Computed values

r2SCAN+rVV10 gives ScIn4P5S20 (space group C2) (no spin) a mean atomic volume of 23.9 Å^3/atom.
r²SCAN gives Cs2Cd2SnSb (space group P4mm) a mean atomic volume of 37.2 Å^3/atom.
r²SCAN gives LiAlTe2 (space group Pna2_1) a mean atomic volume of 30.4 Å^3/atom.
Measurements on GaO(OH) (Pnma) find a volume of 8.19 Å³/atom (diffraction). r2SCAN+rVV10 predicts that beta-GaO(OH) has a mean atomic volume of 7.8 Å^3/atom.